Formula; Symmetry; Case; Functional; Remark; Result; observed
InNi2ZrCd; Cmmm, orthorhombic; +1% uniaxial strain along [001], other dimensions held; PBEsol; -; "average distance from each atom to its closest neighbor 2.578 Å; shortest Cd–neighbor distance in the first coordination shell 2.712 Å; largest Cd–ligand distance in the first coordination shell 2.736 Å"; -
HfN; P63/mmc, hexagonal; at 5 GPa; LAK; -; theoretical band gap Eg 0.00 eV; HfN (Fm-3m) at ambient pressure: band gap 0 eV (a metal, no gap)
SrHI; P4/nmm, tetragonal; -; PBE+D3(BJ); -; volume 25.2 Å^3/atom; volume 26.91 Å³/atom (diffraction)
TaPbTe3; P63/mmc, hexagonal; at 1 GPa; WC; -; near-Fermi-level density of states (DOS, window half-width ≈ 0.2 eV) 0.552 states/eV per atom; -
GaIn3Se3S; P3m1, trigonal; +2.4% uniaxial strain along [11-20]; PBE+D3(BJ); -; mean transverse strain ε_trans -0.660 %; -
NbTaY3La3O14; P1, triclinic; -0.8% biaxial strain in the (001) plane; PBEsol; -; "hole effective mass mh* harmonically averaged over directions 1.830 m_e; strain energy 1.610 meV/atom; avg. in-plane stress (+ = tension) -2.101 GPa"; -
Fe2IrGa; Fm-3m; -; SevenNet-l3i5 (machine-learned potential); without LO-TO splitting; highest phonon wavenumber at q = 0 (without LO–TO splitting) 185 1/cm; -
SnTiBa2O6; Pmm2, orthorhombic; -; SevenNet-l3i5 (machine-learned potential); -; volume 14.0 Å^3/atom; -
wurtzite-derived MgGeN2; -; -0.75% uniaxial strain along [001]; SevenNet-l3i5 (machine-learned potential); -; volume 12.0 Å^3/atom; -
In4SeS; P3m1; -; LDA; -; near-Fermi-level density of states (DOS, window half-width ≈ 0.4 eV) 0.290 states/eV per atom; -
Al3PAs2; I-4m2, tetragonal; -; PBEsol; -; formation energy per atom -0.47 eV atom⁻¹; -
AlGaInN3; P3m1, trigonal; +1.2% uniaxial strain along [0001]; HSE06@PBE; -; theoretical band gap Eg 1.84 eV; -
PdIrGeSi; Pmn21; -; r²SCAN; doubtful: it includes the strain energy of another functional's geometry; formation energy per atom -0.54 eV atom⁻¹; -
TaWTi2N4; P3m1; +1.6% uniaxial strain along [0001]; CHGNet 0.3.0 (machine-learned potential); -; "strain energy 2.775 meV/atom; uniaxial stress (tension positive) 5.397 GPa"; -
SnCdN2; R3m, rhombohedral; on the lattice of ZnSnN2; MACE-MPA-0 (machine-learned potential); -; lowest zone-center optical phonon frequency (negative if imaginary) 22.41 1/cm; -
Zn2PCl; P3m1; -; PET-OMAD-S+D3(BJ) (machine-learned potential); -; formation energy per atom -0.37 eV atom⁻¹; -
Al8C4S3O; R3m, rhombohedral; +1.5% biaxial strain in the (0001) plane; PET-OMat-S (machine-learned potential); -; volume 15.5 Å^3/atom; -
KLaHf2O6; P4/mmm; at 1.5 GPa; PBEsol; without LO-TO splitting; highest phonon wavenumber at q = 0 (without LO–TO splitting) 795 1/cm; -
BP; P-6m2, hexagonal; -; rSCAN; doubtful: it includes the strain energy of another functional's geometry; ΔE relative to the WZ phase 1450 meV/atom; -
AlCuCl4; P-42c, tetragonal; +1.5% shear strain between [001] and [110]; r²SCAN; -; electron effective mass 0.41 m_e; -
ordered ZnS0.5Se0.5; P-4m2, tetragonal; -; PBEsol; -; "D_calc 4.850 g/cm³; average distance from each atom to its closest neighbor 2.357 Å; a 3.883 Å; c-axis lattice parameter 5.490 Å; shortest Zn–X distance (X any atom) 2.336 Å"; -
Al3Co; P4/mmm, tetragonal; -; PBE; -; "D_calc 4.091 g/cm³; average distance from each atom to its closest neighbor 2.546 Å; a 2.755 Å; c-axis lattice parameter 7.482 Å; average of the 12 shortest interatomic distances from the Co site 2.569 Å"; -
ReMoS4; P-3m1, trigonal; at 6 GPa; PBE+D3(BJ); -; volume 15.7 Å^3/atom; -
ordered Ga0.25Al0.75N; Cm, monoclinic; Cm order; r²SCAN; -; E − E(Pm order, 38% unlike pairs) 0.859 meV/atom; -